Calculated properties

r2SCAN meta-GGA predicts that TiCrSi2 (P4/mmm) (remark: the magnetic order is undecided) has a magnetic moment of 0.52 μB/atom.

r2SCAN meta-GGA predicts that Ga$_{6}$Ge (No. 166) (nonmagnetic calculation) has a formation energy of 0.05 eV/atom.

r2SCAN meta-GGA gives Zn2ZrO4 (Pbca) a density of 5.54 g/cm³, an energy above competing phases of 104 meV/atom and a cohesive energy of 5.29 eV/atom.

r2SCAN meta-GGA predicts that the Mn$_{3}$Pd (10-1) surface (No. 71) has a surface energy of 1.69 J/m2.

r2SCAN meta-GGA predicts that YCoHfN3 (C2/m) has a formation energy of -1.21 eV/atom.

r2SCAN+rVV10 predicts that Au$_{3}$P$_{3}$Ru (No. 2) has a volume of 16.4 Å³/atom.

DFT (PBEsol) predicts that GeO$_{2}$Ti$_{2}$ (No. 12) has a formation energy of -2.15 eV/atom.

HSE06 hybrid DFT predicts that γ-N$_{5}$P$_{3}$ (No. 44) has a calculated band gap of 4.13 eV. Measurements on N5P3 (amorphous) find an optical gap of 5.1 eV (film, approximate value).

r2SCAN meta-GGA gives α-BMo a bulk modulus of 326 GPa. Experimentally, it has a bulk modulus of 311 GPa (powder, angle-dispersive X-ray diffraction in a diamond anvil cell).

HSE06 with spin-orbit coupling predicts that LiTl2CuSiTe4 (C222) has a calculated band gap of 0.44 eV.

r2SCAN meta-GGA gives Ca2LaGaS5 (Cmc21) a formation energy of -1.99 eV/atom.

r2SCAN meta-GGA gives Cr$_{4}$N$_{3}$Zn (No. 12) a formation energy of -0.61 eV/atom.

r2SCAN+rVV10 predicts that GeRh$_{2}$S$_{5}$ (No. 2) has a density of 5.03 g/cm³, an energy above competing phases of 63 meV/atom, a cohesive energy of 4.38 eV/atom and a states at Fermi level of 0.05 per eV per atom.

HSE06 hybrid DFT predicts that BiNbO$_{6}$Re (No. 2) has a largest atomic moment of 1.06 μB, a magnetisation of 0.00 T and a lead of parallel spins over the best other order of -186 meV per magnetic atom.

r2SCAN+rVV10 gives SnSb2Te4 (R-3m) a volume of 32.5 Å³/atom. Experiment gives SnSb2Te4 (R-3m) a volume of 31.94 Å³/atom (diffraction).

r2SCAN meta-GGA gives InNO$_{4}$Sr (No. 2) a formation energy of -1.66 eV/atom.

r2SCAN+rVV10 gives S$_{3}$Sn (No. 11) a bulk modulus of 17 GPa.

r2SCAN meta-GGA gives CrCuMgSnVZn (No. 12) (remark: the magnetic order is undecided) a largest atomic moment of 3.71 μB, a magnetisation of 0.00 T and a size of the spin polarisation at Fermi level of 0.00 %.

r2SCAN meta-GGA predicts that Cr$_{6}$Ga$_{4}$Pd (No. 139) has a volume of 13.7 Å³/atom.

r2SCANh predicts that Lu2MgWO4N2 (P21) has a calculated band gap of 4.10 eV.

r2SCAN meta-GGA gives CCrMoTa (No. 129) a density of 11.05 g/cm³, an energy above competing phases of 39 meV/atom, a cohesive energy of 6.48 eV/atom and a states at Fermi level of 0.36 per eV per atom.

r2SCAN+rVV10 gives CaPo$_{4}$Y$_{2}$ (No. 10) a shear modulus of 22 GPa and a Young's modulus of 54 GPa.

r2SCAN meta-GGA predicts that In (I41/amd) has a magnetic moment of 0.00 μB/atom.

r2SCAN+rVV10 predicts that the vacancy-ordered double perovskite Br$_{6}$Cs$_{2}$Sn (211) surface (No. 225) has a surface energy of 0.23 J/m2.